DFT results

Calculations on orthorhombic dysprosium sesquisulfide (Dy2S3) [Pnma] with DFT-PBE yield a V/N of 22 Å³ per atom. Experiment gives it a volume of 21.40 Å³/atom (diffraction). Calculations on triclinic Li5V2Mo3O10 [P-1] with r2SCAN+U+rVV10 yield a V/N of 10 Å³ per atom.